{"compound": "(001)-oriented bismuth(III) fluoride surface", "space_group": "No. 62", "system": "7.6 Å slab", "method": "PBE", "surface energy [J/m²]": 0.36}
{"compound": "V2AlC MAX phase", "space_group": "P63/mmc", "method": "PET-OMat-S (machine-learned potential)", "cell volume per atom [Å3/atom]": 12.0}
{"compound": "Ca3AsBr3", "space_group": "No. 221", "method": "LAK", "cell volume per atom [Å3/atom]": 30.2}
{"compound": "hexagonal lanthanum sesquioxide", "system": "neutral oxygen monovacancy (VO) (6-fold site), 30-site supercell, μ_O at the O-rich limit", "method": "r2SCAN", "E_f [eV]": 6.59}
{"compound": "Mg-Al compound MgAl4", "space_group": "No. 2", "system": "zinc-on-magnesium substitution (ZnMg), substitution level 1/7", "method": "PBEsol", "unit-cell parameter a [Å]": 2.882, "lattice constant b [Å]": 5.000, "unit cell dimension c [Å]": 6.477, "average distance from the impurity site to the 12 nearest atoms [Å]": 2.868, "per-atom volume change ΔV/V0 [%]": -1.223}
{"compound": "ruthenium germanide RuGe", "space_group": "No. 221", "method": "HSE06", "theoretical band gap [eV]": 0.00, "lab value": "RuGe (B20 cubic, P213): band gap = 0.15 eV (ceramic, electrical resistivity)"}
{"compound": "CrB-type calcium monosilicide", "space_group": "No. 63", "method": "PBE+D3(BJ)", "enthalpy of formation [eV atom⁻¹]": -0.57, "lab value": "formation enthalpy = -99.21 kJ/mol (powder, 298 K, Knudsen effusion mass spectrometry and microbalance)"}
{"compound": "tantalum molybdenum carbide TaMoC2", "space_group": "No. 187", "method": "r2SCAN", "enthalpy of formation [eV atom⁻¹]": -0.25}
{"compound": "MgZn3S2Se2", "space_group": "P3m1", "system": "(11-20) surface, 4.0 Å film", "method": "r2SCAN", "EA [eV]": 3.07}
{"compound": "Sn3Se2Te", "space_group": "P-3m1", "method": "HSE06@PBE", "remark": "doubtful: the gap is so narrow that the bands may be crossed or inverted", "theoretical smallest direct gap [eV]": 0.045}
{"compound": "sodium copper oxide NaCu4O4", "space_group": "No. 164", "method": "WC", "remark": "doubtful", "DOS near EF (about ±0.4 eV) [states/eV per atom]": 0.721}
{"compound": "BiSbSe2I2", "space_group": "No. 11", "system": "nanosheet, 1-layer", "method": "PET-OMat-S+D3(BJ) (machine-learned potential)", "enthalpy of formation [eV atom⁻¹]": -0.43}
{"compound": "(100)-oriented hafnium(IV) oxide surface", "space_group": "No. 29", "system": "10.6 Å slab", "method": "PW91", "IP [eV]": 7.10}
{"compound": "(001)-oriented ordered Zr0.5Ti0.5O2 surface", "space_group": "No. 13", "system": "10.2 Å slab", "method": "vdW-DF-cx", "IP [eV]": 6.20}
{"compound": "(001)-oriented C49 hafnium disilicide surface", "space_group": "No. 63", "system": "7.3 Å slab", "method": "r2SCAN", "remark": "doubtful: it includes the strain energy of another functional's geometry", "surface energy [J/m²]": 1.58}
{"compound": "Pt-Cu-Al compound PtCuAl4", "space_group": "No. 67", "system": "(110) slab, 6.6 Å slab", "method": "r2SCAN+rVV10", "workfunction [eV]": 4.58}
{"compound": "BaCu2As2", "system": "(101) film, about 8 Å thick (on the ordered crystal's own axes), with P for the outermost As", "method": "LDA", "DOS near EF (about ±0.2 eV) [states/eV per atom]": 0.365}
{"compound": "Bi2O2S", "space_group": "I4/mmm", "system": "(100) surface, 3.8 Å film", "method": "PBE+D3", "IP [eV]": 5.11}
{"compound": "zinc manganese selenide ZnMn2Se4", "space_group": "No. 141", "system": "magnesium-on-zinc substitution (MgZn), substitution level 1/4", "method": "MACE-MPA-0 (machine-learned potential)", "energy of substitution [eV]": -0.86}
{"compound": "α-titanium aluminium carbide 312", "system": "zirconium-on-titanium substitution (ZrTi) (3-fold site), substitution level 1/24", "method": "PBEsol", "DOS near EF (about ±0.4 eV) [states/eV per atom]": 0.324}
{"compound": "ruthenium nickel silicide RuNiSi4", "space_group": "No. 12", "system": "(100) slab, 12.5 Å slab", "method": "PBE", "DOS near EF (about ±0.2 eV) [states/eV per atom]": 0.371}
{"compound": "GaB3SbP3", "space_group": "No. 160", "method": "PBEsol", "incompressibility [GPa]": 120}
{"compound": "MgPbO2", "space_group": "P4/nmm", "system": "(100) surface, 6.4 Å film", "method": "PBE", "EA [eV]": 3.37}
{"compound": "ordered Hf0.5Zr0.5TaSi2", "space_group": "No. 25", "system": "biaxially strained by +2% in the (001) plane ({10-10} in parent hexagonal indices)", "method": "PBE", "unit-cell parameter a [Å]": 3.107, "lattice constant b [Å]": 8.723, "unit cell dimension c [Å]": 5.118}